Calculated properties

formula; symmetry; case; method; remark; result; measured
monoclinic NaSr7Mg16O24; Cm; -; PBE0; the magnetic order is undecided; magnetic moment 0.02 μ_B/atom; -
cubic Cu6MgO8; Fm-3m; -; r2SCAN; -; volume per atom 12.2 Å³/atom; -
CaZrTeO6; P312; -; r2SCAN+rVV10; -; "crystallographic density Dx 4.84 g/cc; signed distance to the hull of all other phases (positive above) 58 meV per atom; cohesive energy 5.65 eV/atom"; -
orthorhombic CaNb3O6; Immm; compare: elements; RPBE; -; "V0 (RPBE) 12.73 Å³/atom; RPBE enthalpy of formation ΔHf at 0 K -2.441 eV/atom; maximum atomic moment m_max at the RPBE level 0.15 Bohr magnetons"; -
ε-Ni3N; -; C_i; r2SCAN; -; "binding energy (BE) of one additional C atom -1.15 eV; effective volume of one added carbon atom 7.3 Å3; total magnetic moment of the cell with one extra C atom relative to the pristine cell 0.00 Bohr magnetons"; -
γ-Ca2SiO4; Pnma; -; r2SCAN+rVV10; -; magnetic moment 0.00 μ_B/atom; -
tetragonal TiTaC2; P4/mmm; Cl as a dilute alloying solute; r2SCAN; -; "ΔH_sol(Cl on C site) 0.41 eV; C-site substitutional solution enthalpy of Cl at solute saturation 2.70 eV; misfit volume of substitutional chlorine on the carbon sublattice 10.7 Å3"; -
TiRhAs; Pnma; -; HSE06; -; computed band gap 0.00 eV; -
orthorhombic CuHg2InS4; Pmn2_1; -; HSE06; -; computed band gap 0.75 eV; -
Ti2SiC MAX phase; -; O_i; r2SCAN; sensitive to the k-mesh; binding energy (BE) of one additional O atom 2.88 eV; -
orthorhombic LuCrO3; Pnma; -; r2SCAN+U; -; bulk modulus K 214 GPa; -
orthorhombic CaLaZn4; Imm2; -; r2SCAN+rVV10; -; "G-modulus 22 GPa; Young's modulus (Y) 58 GPa"; -
hexagonal W2Fe3Si; P6_3/mmc; -; r2SCAN; -; bulk modulus K 237 GPa; -
orthorhombic HfPtSi(2 1 0) surface; Pnma; -; PBEsol; -; surface energy γ 2.02 J m-2; -
orthorhombic Hf2CuSi4; Cmcm; -; r2SCAN; -; magnetic moment 0.00 μ_B/atom; -
scheelite-type EuMoO4; -; -; r2SCAN+U+rVV10; -; magnetic moment 1.17 μ_B/atom; -
orthorhombic Nb2W(0 0 1) surface; Fmmm; -; r2SCAN; -; surface energy γ 2.30 J m-2; -
rhombohedral InGaAsP(11-20) surface; R3m; -; band alignment in G0W0 (on r2SCAN's bands); -; "G₀W₀ ionisation potential (IP) 5.46 eV; electron affinity from one-shot GW 4.68 eV; hole barrier height Φh from CdTe (G0W0, most stable facet) -0.83 eV; minimum carrier injection barrier from CdTe in G0W0 -0.83 eV; ΔEc relative to CdTe (G0W0, most stable surface) -0.19 eV"; -
orthorhombic WNiB; Pnma; -; r2SCAN; -; bulk modulus K 336 GPa; -
Nb2B; I4/mcm; (312) surface; r2SCAN; -; vacuum work function 3.83 eV; -
monoclinic Na3GaS3; P2_1/c; -; HSE06; -; magnetic moment 0.00 μ_B/atom; -
olivine LiMnAsO4(1 0 1) surface; -; -; r2SCAN+U; -; IP 4.95 eV; -
PtTl2; I4/mcm; -; r2SCAN+rVV10; -; volume per atom 22.0 Å³/atom; volume 21.58 Å³/atom (diffraction)
dolerophanite (Cu2O(SO4)); -; (1 0 -1)-oriented surface; RPBE; relaxed again to a c axis 7% longer than its try's; ΔE_O (RPBE) 3.10 eV; -
tetragonal Zr21S8; I4/m; -; r2SCAN; -; volume per atom 19.8 Å³/atom; -
Ba2ZnSi2O7; C2/c; -; r2SCAN; -; formation energy from the elements -3.00 eV/atom; -
cubic FeCo7; Im-3m; -; r2SCAN; -; magnetic moment 2.04 μ_B/atom; -
monoclinic CsSm5Te8; C2/m; -; HSE06; 4f levels left out; computed band gap 1.52 eV; -
Cr4OsGaC2; P-6m2; -; r2SCAN; -; "largest local moment 1.30 Bohr magnetons; saturation magnetic polarisation Js 0.00 T; Fermi-level spin polarization magnitude 0.00 %; energy gain of the FM state over the most stable alternative spin configuration -28 meV per magnetic atom"; -
Ti2WIn; P4/mmm; face: (1 1 0); r2SCAN; -; "minimum surface energy among terminations of the (110) plane 1.52 J m-2; electron work function ϕ of the (110) facet in its energetically favoured termination 4.41 eV"; -
GdCu2; P6/mmm; -; r2SCAN; -; magnetic moment 0.00 μ_B/atom; -
trigonal Ru2IrO6; P321; -; r2SCAN; -; volume per atom 10.4 Å³/atom; -